First-principles data

| crystal | symmetry | system | expt. | functional | theoretical largest energy gap near the Fermi level [eV] | theoretical E_LUMO − E_HOMO [eV] | net magnetic moment of the simulation cell (spin only) [Bohr magnetons] | highest spin moment of any atom [Bohr magnetons] |
|---|---|---|---|---|---|---|---|---|
| RbAuI4O12 | C2 | neutral Au-on-I antisite (site 1 of 2), 36-atom cell | undoped RbAuI4O12 (C2): band gap = 2.5 eV | HSE | 2.823 | 2.823 | 2 | 0.835 |